DFT results

DFT (r2SCAN) gives cubic Ba2AuBi intermetallic (Fm-3m) an energy of formation of -1.04 eV per atom. DFT (r2SCAN) gives Heusler Ru2MnSn a calculated band gap of 0.00 eV. hybrid DFT (HSE06) predicts that MgZnO2 (P3m1) has a calculated least direct gap of 3.54 eV. In experiments on MgZnO2 (alloy, P63mc), the band gap is 4.5 eV (film). DFT (r2SCAN) predicts that monoclinic NaP4N7 (C2/c) has a shear modulus of 84 GPa and a Young's modulus of 203 GPa. DFT (r2SCAN) gives AlB2-type ThSi2 an energy of formation of -0.63 eV per atom. When it is measured, the formation enthalpy is -174.1 kJ/mol, or -0.6015 eV/atom (hexagonal, 298 K). r²SCAN+U gives GaMoO4 (I41md) a largest atomic moment of 0.54 μB, a magnetisation of 0.00 T and a lead of parallel spins over the best other order of -9 meV per magnetic atom. DFT (r2SCAN) gives trigonal CaAg2S2 (calcium silver sulfide) (P-3m1) a volume of 20.7 Å³ per atom. DFT (r2SCAN) gives MgCu2-type ZrFe2 an energy of formation of -0.20 eV per atom. In experiments on it, the formation enthalpy is -75 kJ/mol. DFT (r2SCAN) gives Sc3Co2 (R-3) a net moment of 0.00 μB per atom. DFT (r2SCAN) predicts that orthorhombic Mn2Co3Si (manganese cobalt silicide) (Cmmm) has a net moment of 1.52 μB per atom. DFT (r2SCAN) predicts that Pt5AlP (P4/mmm) has a density of 16.40 g/cm³, an energy above competing phases of -31 meV/atom, a cohesive energy of 5.72 eV/atom and a states at Fermi level of 0.12 per eV per atom. hybrid DFT (HSE06) gives cubic ZrRhAs (zirconium rhodium arsenide) (F-43m) a calculated least direct gap of 1.98 eV. r²SCAN+rVV10 predicts that TaNiTe2 (Pmna) has a volume of 22.6 Å³ per atom. DFT (r2SCAN) gives alpha-TeO2 (P41212) a shear modulus of 20 GPa and a Young's modulus of 52 GPa. When it is measured, the shear modulus is 20.15 GPa (tetragonal, 298 K, Hill average from single-crystal constants, ultrasonic pulse) and the Young's modulus is 45 GPa. hybrid DFT (HSE06) predicts that rhombohedral LiCr(CO3)2 (R-3) has a calculated band gap of 4.83 eV. DFT (r2SCAN) gives rhombohedral Ta2Be17 intermetallic (R-3m) a shear modulus of 169 GPa and a Young's modulus of 367 GPa. As measured, it has a Young's modulus of 310 GPa (266 K).